compound, symmetry, case, lab value, functional, atomic volume [A^3/atom]
tetragonal AuLa3N3, #123, +0.75% uniaxial strain along [100], -, r²SCAN+SOC, 18
monoclinic Zn2MgRb2S4, #12, -, -, DFT-PBEsol, 23
monoclinic C10H4As2S2, #14, -, -, r²SCAN+D3(BJ), 12
triclinic C18H10Cl2O2S2, #2, at 2 GPa, "C18H10Cl2O2S2 (P-1) at ambient pressure: volume 11.20 Å³/atom (130 K, diffraction)", rVV10, 10
MnFe11Ag4Pd2Ni2, I4mm, -, -, DFT-PBEsol, 13
FeTi2BiO6, I4mm, -, -, PET-OMat-S (machine-learned potential), 15
cubic RuFe7, #225, -, -, r²SCAN+rVV10, 12
orthorhombic Ga4PAs3, #38, -, -, DFT-r2SCAN, 22